Computed values

Q: What does DFT (LDA) give for GeSi2N4 (R3m) (at 5 GPa)?
A: The cell parameter a is 5.521 Å, the unit-cell parameter c is 13.60 Å, the theoretical density is 5.132 g/cm3, the mean nearest-neighbour distance is 1.825 Å, the shortest Ge–neighbor distance in the first coordination shell is 1.829 Å and the longest Ge–neighbour distance in the first coordination sphere is 1.949 Å.

Q: What does DFT-PBEsol give for hexagonal close-packed Pd (at p = 6 GPa)?
A: The cell parameter a is 2.698 Å, the unit-cell parameter c is 4.525 Å, the theoretical density is 12.38 g/cm3, the mean nearest-neighbour distance is 2.698 Å and the mean bond length between the Pd site and its 12 nearest neighbours is 2.723 Å.
Experiment gives Pd (Fm-3m) at ambient pressure a density of 12 g/cm³ (near STP).

Task: estimate the DFT-PBEsol result for trigonal CaCuAlSb2 (P3m1).
Answer: cell parameter a 4.389 Å, unit-cell parameter c 7.574 Å, theoretical density 4.918 g/cm3, mean nearest-neighbour distance 2.693 Å, shortest Sb–neighbor distance in the first coordination shell 2.548 Å and longest Sb–neighbour distance in the first coordination sphere 2.733 Å

Task: estimate the DFT-PBE result for L12 PtNi3 (Pm-3m) (at p = 2 GPa).
Answer: cell parameter a 3.643 Å, theoretical density 12.75 g/cm3, mean nearest-neighbour distance 2.576 Å, shortest Pt–neighbor distance in the first coordination shell 2.576 Å, longest Pt–neighbour distance in the first coordination sphere 2.576 Å and volume change -0.945 %
Experiment gives PtNi3 (cP4, Pm-3m) at ambient pressure a = 3.67 Å.

Q: What does DFT-r2SCAN give for YCd3 (Fm-3m) (at 3 GPa)?
A: The cell parameter a is 7.034 Å, the theoretical density is 8.134 g/cm3, the mean nearest-neighbour distance is 3.046 Å, the shortest Y–neighbor distance in the first coordination shell is 3.046 Å, the longest Y–neighbour distance in the first coordination sphere is 3.046 Å and the volume change is -4.016 %.
As measured, YCd3 (Fm-3m) at ambient pressure has a = 7.412 Å (diffraction).

Task: estimate the DFT-PBE result for tetragonal Ba3SnTi2O9 (P4/mmm).
Answer: cell parameter a 4.078 Å, unit-cell parameter c 12.19 Å, theoretical density 6.311 g/cm3, mean nearest-neighbour distance 2.178 Å, shortest Sn–neighbor distance in the first coordination shell 2.039 Å and longest Sn–neighbour distance in the first coordination sphere 2.134 Å

Q: What does DFT-PBEsol give for orthorhombic Ni2AgCuAl2 (Amm2) (+1.2% biaxial strain parallel to (001))?
A: The cell parameter a is 4.073 Å, the b lattice parameter is 5.265 Å, the unit-cell parameter c is 8.500 Å, the theoretical density is 6.245 g/cm3, the mean nearest-neighbour distance is 2.437 Å and the shortest Al–neighbor distance in the first coordination shell is 2.411 Å.

Task: estimate the rVV10 result for rhombohedral ZnAl2P2I2 (R3m) (at p = 2 GPa).
Answer: cell parameter a 3.911 Å, unit-cell parameter c 82.01 Å, theoretical density 3.990 g/cm3, mean nearest-neighbour distance 2.540 Å, shortest Al–neighbor distance in the first coordination shell 2.327 Å and longest Al–neighbour distance in the first coordination sphere 2.954 Å

Q: What does PBE+D3(BJ) give for orthorhombic WMo3S8 (Imm2)?
A: The cell parameter a is 3.150 Å, the b lattice parameter is 24.16 Å, the unit-cell parameter c is 5.456 Å, the theoretical density is 5.823 g/cm3, the mean nearest-neighbour distance is 2.400 Å and the shortest Mo–neighbor distance in the first coordination shell is 2.399 Å.

Task: estimate the DFT-PBEsol result for cubic CeZrNi4 (F-43m) (uniaxial strain ε = +2% along [111]).
Answer: cell parameter a 6.998 Å, theoretical density 9.037 g/cm3, mean nearest-neighbour distance 2.596 Å, shortest Ce–neighbor distance in the first coordination shell 2.880 Å, longest Ce–neighbour distance in the first coordination sphere 3.057 Å and average lateral strain -0.575 %

Task: estimate the DFT-PBE result for monoclinic ScLuTa2O8 (P2).
Answer: cell parameter a 4.937 Å, b lattice parameter 5.791 Å, unit-cell parameter c 5.216 Å, theoretical density 7.910 g/cm3, mean nearest-neighbour distance 1.978 Å and lattice angle β of the conventional cell 92.23 °

Task: estimate the PBE+D3(BJ) result for trigonal WVS2Te2 (P3m1) (+4.5% biaxial strain parallel to (0001)).
Answer: cell parameter a 3.476 Å, unit-cell parameter c 12.39 Å, theoretical density 7.096 g/cm3, mean nearest-neighbour distance 2.524 Å, shortest V–neighbor distance in the first coordination shell 2.383 Å and longest V–neighbour distance in the first coordination sphere 2.383 Å

Task: estimate the DFT-r2SCAN result for rutile-type CaBr2 (P42/mnm).
Answer: cell parameter a 6.813 Å, unit-cell parameter c 4.367 Å, theoretical density 3.275 g/cm3, mean nearest-neighbour distance 2.900 Å, shortest Ca–neighbor distance in the first coordination shell 2.900 Å and longest Ca–neighbour distance in the first coordination sphere 2.909 Å
In the lab, CaBr2 (Pnnm) shows a density of 3.35 g/cm³ (298 K).

Q: What does DFT-r2SCAN give for trigonal HfNb2CN2 (P3m1)?
A: The cell parameter a is 3.165 Å, the unit-cell parameter c is 7.753 Å, the theoretical density is 9.981 g/cm3 and the mean nearest-neighbour distance is 2.224 Å.

Task: estimate the DFT-r2SCAN result for orthorhombic Ga4AlAs5 (Imm2).
Answer: cell parameter a 4.010 Å, b lattice parameter 20.04 Å, unit-cell parameter c 5.668 Å, theoretical density 4.961 g/cm3, mean nearest-neighbour distance 2.453 Å and shortest Al–neighbor distance in the first coordination shell 2.451 Å

Task: estimate the DFT-PBE result for baddeleyite-type TaNO (uniaxial strain ε = +2% along [100]).
Answer: cell parameter a 5.108 Å, b lattice parameter 5.042 Å, unit-cell parameter c 5.212 Å, theoretical density 10.62 g/cm3, mean nearest-neighbour distance 2.042 Å and shortest O–neighbor distance in the first coordination shell 2.031 Å
As measured, TaNO (P21/c) has a = 4.968, b = 5.037, c = 5.185 Å (powder, on the paper's own axes).